Calculated properties

DFT-PBEsol predicts that the (101) BaMg4Si3 surface (P4/mmm, tetragonal) has a work function Φ of 2.47 eV.

the study of a defect in HSE06 (with r2SCAN+rVV10's lattice and size correction) predicts that a Fe-on-Mg substitution (Fe_Mg) in MgBeTe2 (I-42d, tetragonal) has a defect acceptor ionization energy EA − EV calculated with HSE06 of 2.25 eV and an ionisation energy of the defect's deepest level with respect to the nearer band edge (HSE06) of 0.60 eV.

an estimate of Ce³⁺'s light (PBEsol ΔSCF and a learned potential's force constants, scaled to measurement) gives LiSr2O2Cl (R-3m, rhombohedral) an estimated Ce³⁺ 5d–4f photoluminescence (PL) energy of 1.96 eV.

DFT-r2SCAN gives SrAl2O4 (P21) an optical permittivity ε_opt of 2.75, a lowest zone-centre optical mode frequency of 71 cm⁻¹ and a top of the phonon spectrum at Γ with the LO–TO correction applied of 938 cm⁻¹.